Computed values

BaCdCu2P2 (P-3m1) was studied in LDA, where its average volume per atom equals 18.2 Å^3/atom.

Within LDA, InMnSn (P4/nmm) is found to have an average volume per atom of 19.2 Å^3/atom.

Within HISS, SrAu2AgZn2 (C2/m) is found to have an average volume per atom of 21.1 Å^3/atom.

Within SevenNet-l3i5 (machine-learned potential), TiTa2Mn (P4/mmm) is found to have an average volume per atom of 16.2 Å^3/atom.

Mg4NiCu (I422) was studied in r2SCAN, where its average volume per atom equals 17.3 Å^3/atom.

Y2CoGe3 (Cm) was studied in r2SCAN, where its average volume per atom equals 19.1 Å^3/atom.

NbWHfC3 (P3m1) was studied in HSE06, where its average volume per atom equals 14.0 Å^3/atom.

Ba3Fe2PbO9 (P-3m1) was studied in r2SCAN (remark: not the ground state), where its average volume per atom equals 13.3 Å^3/atom.

L12 TaCo3 (+2.4% biaxial strain in the (111) plane) was studied in PET-MAD-S 1.6 (machine-learned potential), where its average volume per atom equals 12.1 Å^3/atom. As measured, unstrained TaCo3 (Pm-3m) has a volume of 12.36 Å³/atom (diffraction).

Within r2SCAN, RbFeO3 (R-3m) is found to have an average volume per atom of 13.7 Å^3/atom.

Al2Ru (P4/mmm) was studied in LDA, where its average volume per atom equals 13.5 Å^3/atom.

Sr2IrPtIn4 (Amm2) was studied in r2SCAN, where its average volume per atom equals 24.4 Å^3/atom.

InAl4AsSb4 (R3m) was studied in PBEsol, where its average volume per atom equals 28.9 Å^3/atom.

3C-metallic silver was studied in MS2, where its average volume per atom equals 16.8 Å^3/atom. Experiment gives it a volume of 17.06 Å³/atom (diffraction).

Within LDA, CaMgPb (P4/nmm) (at 2 GPa) is found to have an average volume per atom of 25.5 Å^3/atom.

Li6S2Se (I4/mmm) was studied in PBEsol, where its average volume per atom equals 16.2 Å^3/atom.